Calculated properties

At the r2SCANh level, V<sub>5</sub>Ge<sub>3</sub> (space group I4/mcm) shows a V spin magnetic moment m<sub>s</sub> of 1.69 Bohr magnetons.

According to SCAN, lacunar spinel AlV<sub>4</sub>S<sub>8</sub> (space group F-43m) has a V spin magnetic moment m<sub>s</sub> of 1.14 Bohr magnetons.

At the PBE level, NaV<sub>2</sub>O<sub>4</sub> (space group C2/c) shows a V spin magnetic moment m<sub>s</sub> of 1.00 Bohr magnetons.

At the B3LYP level, A15 V3Si (space group Pm-3n) shows a V spin magnetic moment m<sub>s</sub> of 0.08 Bohr magnetons.

At the r2SCAN level, A15 V<sub>3</sub>Ga (space group Pm-3n) shows a V spin magnetic moment m<sub>s</sub> of 1.19 Bohr magnetons.

According to PBE0, 1T-VCl<sub>2</sub> has a V spin magnetic moment m<sub>s</sub> of 2.49 Bohr magnetons.

At the AM05 level, layered LiVO<sub>2</sub> (space group R-3m) shows a V spin magnetic moment m<sub>s</sub> of 0.00 Bohr magnetons.

According to r2SCAN+D3, KV<sub>4</sub>O<sub>10</sub> (space group Cmcm) has a V spin magnetic moment m<sub>s</sub> of 0.24 Bohr magnetons.

As measured, VOCl (Pmmn) has an ordered moment of 1.3 μB (for V, roughly, at 2 K, by neutron diffraction, on a powder). At the r2SCAN+D3 level, VOCl (space group Pmmn) shows a V spin magnetic moment m<sub>s</sub> of 1.48 Bohr magnetons.

At the B3LYP level, C15 ZrV<sub>2</sub> (space group Fd-3m) shows a V spin magnetic moment m<sub>s</sub> of 1.72 Bohr magnetons.

At the PBEsol level, Heusler Ni2VSn (space group Fm-3m) shows a V spin magnetic moment m<sub>s</sub> of 0.86 Bohr magnetons.

According to r2SCANh, A15 V<sub>3</sub>Ge has a V spin magnetic moment m<sub>s</sub> of 1.10 Bohr magnetons.